Calculated properties

Formula & Space group & Case & Functional & Remark & Result & measured \\
\hline
trigonal Hg2SeTe & P3m1, #156 & on the lattice of Cd2SeTe & HISS+SOC & doubtful: the k-mesh, or the interpolation on it, may be too coarse & computed minimum direct energy gap 0.334 eV & - \\
tetragonal In2AlN3 & I-4m2, #119 & +0.75% biaxial strain in the (001) plane & M06-HF & - & computed minimum direct energy gap 7.784 eV & - \\
In4AlSb5 & I-4 & - & r²SCAN0 & - & computed minimum direct energy gap 1.610 eV & - \\
2H-YCuO2 & P63/mmc, #194 & - & HSE06 & - & computed minimum direct energy gap 4.224 eV & - \\
orthorhombic Ca3SiO & Imma, #74 & -1.2% uniaxial strain along [010] & ωB97X & - & computed minimum direct energy gap 3.967 eV & unstrained Ca3SiO (Imma): band gap 0.87 eV (powder, diffuse reflectance) \\
cubic Li3PSe4 & P-43m, #215 & on the lattice of Li3PS4 & LDA & - & computed minimum direct energy gap 1.627 eV & - \\
orthorhombic Sr3SnO4 & Amm2, #38 & - & N12-SX & - & computed minimum direct energy gap 3.057 eV & - \\
cubic Mg3CdS4 & P-43m, #215 & -2.25% uniaxial strain along [001] & HSEsol & - & computed minimum direct energy gap 3.681 eV; E_strained − E_unstrained 1.079 meV/atom; uniaxial tensile stress (negative in compression) -0.618 GPa & - \\
orthorhombic Cd4HgS4Te & Imm2, #44 & +1% biaxial strain in the (001) plane & TASK & - & computed minimum direct energy gap 1.436 eV & - \\
K2NiF4-type Ca2SiO4 & I4/mmm, #139 & - & B3PW91 & - & computed minimum direct energy gap 7.239 eV & - \\
orthorhombic MgSiAs2 & Pna21, #33 & - & optB88-vdW & - & computed minimum direct energy gap 1.424 eV & MgSiAs2 (I-42d): optical gap 1.83 eV (at an unstated temperature) \\
rhombohedral Lu2In2GaN5 & R-3m, #166 & - & optB88-vdW & - & computed minimum direct energy gap 0.991 eV & - \\
Rb2BiSbO4 & C2 & +3% uniaxial strain along [100], other dimensions held & RS-DDH+SOC & - & computed minimum direct energy gap 3.848 eV & - \\
rhombohedral In3Al4P4As3 & R3m, #160 & - & HSE12s & - & computed minimum direct energy gap 1.564 eV & - \\
GaAl5PAs5 & P3m1 & +1.2% biaxial strain in the (0001) plane & MGGAC & - & computed minimum direct energy gap 2.371 eV & - \\
CsKPdO2 & C2/m & on the lattice of KRbPdO2 & HSE06 & - & computed minimum direct energy gap 3.336 eV & - \\